Task: estimate the HSE06 hybrid DFT result for Ba2Be2ThO6 (C2/m).
Answer: calculated energy gap 5.35 eV

Q: What does r2SCAN meta-GGA give for Ag₂Ge₂O₇ (C2/c)?
A: The G-modulus is 23 GPa and the Young's modulus is 61 GPa.

Q: What does r2SCAN meta-GGA give for magnesium silicon diphosphide (P4₁2₁2)?
A: The average volume per atom is 21.6 A^3/atom.
In the lab, MgSiP2 (I-42d) shows a volume of 20.65 Å³/atom (diffraction).

Q: What does HSE06 hybrid DFT give for orthorhombic dicalcium germanide?
A: The calculated minimum direct band gap is 0.74 eV and the calculated E_g^SOC is 0.74 eV.